r2SCAN+SOC gives a (001) slab of Pd<sub>8</sub>AuIn<sub>2</sub> [C2/m] (slab thickness = 18.1 Å) a mean density of states in a window of roughly ±0.2 eV centred on E<sub>F</sub> of 0.536 states/eV per atom.
r²SCAN gives rhombohedral NdOF a V/N of 15 Å³/atom. When it is measured, the volume is 14.74 Å³/atom (diffraction).
BEEF-vdW predicts that a neutral N interstitial in LaZrNO2 [Pnma] (40-atom cell) has a computed maximum bandgap in the neighbourhood of the Fermi energy of 0.743 eV and a computed HOMO-LUMO gap of 0.743 eV. Experimentally, undoped LaZrNO2 (Pnma) has a band gap of 2.8 eV.
LDA gives Te substituting for Sb in Ga3PAsSb [P21] (1 in 8) (remark: doubtful) a substitutional energy of 0.2 eV.
r2SCAN+D3(BJ)-ATM gives the (10-10) surface of CaMgCu [P-62m] (19.5 Å film) a γ<sub>surf</sub> of 1.0 J/m^2.
MACE-MPA-0 (machine-learned potential) predicts that HfZrB<sub>4</sub> [P6/mmm] has a B<sub>0</sub> of 246 GPa.
DD-r2SCANH predicts that In<sub>3</sub>Al<sub>3</sub>P<sub>5</sub>As [P1] has a computed maximum bandgap in the neighbourhood of the Fermi energy of 2.400 eV and a computed HOMO-LUMO gap of 2.400 eV.
r²SCAN gives the (010) surface of CoGa2Al6 [Immm] (11.9 Å film) a mean nearest-neighbour (NN) spacing of 2.420 Å, a height difference between the highest and lowest nuclei in the film of 11.45 Å and a shortest interatomic contact of 2.335 Å.
GGA-PBEsol gives a Ti atom occupying a Zn lattice site (Ti<sub>Zn</sub>) in ZnGa<sub>2</sub>O<sub>4</sub> spinel (12.5% Ti doping) (remark: doubtful: the moment doesn't fit the electron count, so bands are partly filled on this k-mesh) a net spin magnetization integrated over the cell of 1.284 μB and a largest local magnetic moment (spin contribution) of 0.752 μB.
HSE12 predicts that VRu<sub>3</sub>Ge<sub>2</sub> [P4/mmm] has a net magnetization of 0.2 μ_B/atom.
PET-OMAD-S (machine-learned potential) gives HfTa<sub>6</sub>Mo<sub>2</sub> [C2/m] a lowest zone-center optical phonon frequency (negative if imaginary) of 62.38 cm^-1.
AM05 gives Nb<sub>2</sub>WSiGe<sub>5</sub> [C2] (remark: doubtful: it includes the strain energy of another functional's geometry) a Nb<sub>2</sub>WSi<sub>6</sub>–Nb<sub>2</sub>WGe<sub>6</sub> mixing energy (C222 endmembers as reference) of 10.39 meV per atom.
HSE03+SOC gives the (110) surface of CsLiPbSe2 [C2/m] (8.6 Å film) a VBM depth below vacuum of 4.2 eV.
HSE predicts that a neutral Pd vacancy defect (Vac<sub>Pd</sub>) in CsPdTe [C2/m] (36 atoms per supercell, pure elements as reference) (remark: doubtful: it includes the strain energy of another functional's geometry) has an E<sub>f</sub> of 0.9 eV.
r²SCAN gives a Hf atom occupying a Sr lattice site (Hf<sub>Sr</sub>) in Sr<sub>2</sub>CaInN [P4/mmm] (1 out of 12) a mean density of states in a window of roughly ±0.4 eV centred on E<sub>F</sub> of 0.657 states/eV per atom.
r²SCAN predicts that Ge<sub>13</sub>SiC<sub>2</sub> [P1] has a lattice constant a of 3.805 Å, a b of 6.612 Å and a c-axis length of 13.00 Å.